FeGeF6 (R-3); r2SCAN meta-GGA; energy of formation -2.57 eV/atom
Zn3Rh2Ba (Cmcm); r2SCAN meta-GGA; volume 19.4 Å³/atom
GaCsO2 (Fmm2); r²SCAN+U; net moment 0.00 μB/atom
Zn4Cs3Sb5O18 (P-1); r²SCAN+rVV10; theoretical band gap 2.55 eV
VO2 (Pnma); r2SCAN meta-GGA; volume 10.9 Å³/atom; vs experiment: VO2 (P21/c): volume = 9.84 Å³/atom (diffraction)
ordered K0.8Na0.2AlTe2 (I-4), pair: K Na; a learned potential; cost of the cheapest exchange of two atoms by a learned potential, in cells that it relaxed and DFT didn't 0.01 eV; height of the lowest other order in the smallest cells, or in any if it lies clearly below the crystal, by a learned potential, in cells that it relaxed and DFT didn't 3 meV per atom
Be2BO3Br (P3); HSE06 hybrid DFT; theoretical band gap 5.60 eV
HgPd (Imma); r2SCAN meta-GGA; density 14.52 g/cm³; energy above competing phases 23 meV/atom; cohesive energy 2.48 eV/atom; states at Fermi level 0.27 per eV per atom; vs experiment: HgPd (potarite, P4/mmm): density = 14.88 g/cm³ (measured on natural mineral)
SnPbCs2 (Pmmn); HSE06 hybrid DFT; theoretical least direct gap 1.53 eV
La3Ba5As6 (P1), no spin; r2SCAN meta-GGA; energy of formation -1.48 eV/atom
CsScS4H4 (I-4); r²SCAN+rVV10; volume 20.7 Å³/atom
Ir3As2P4 (P2_1/c); r2SCAN meta-GGA; bulk modulus 193 GPa
Na2CuAlAs2 (Ibam); an optimally tuned hybrid (PBE-based); tuned share of exact exchange at short range 26.9 %; spread of the Wannier function that it's tuned on 3.44 Å²
PbCaTe2 (P4/mmm); HSE06 hybrid DFT; theoretical least direct gap 1.39 eV
Fr2SiS3 (C2/m); r²SCANh; theoretical least direct gap 3.63 eV; theoretical band gap with spin-orbit coupling 3.52 eV; density 4.33 g/cm³; energy above competing phases 60 meV/atom
NiCoF5 (C2); a study of an altermagnet's splitting in HSE06 (with r²SCAN+U's k-mesh correction); mean altermagnetic splitting in HSE06 0.027 eV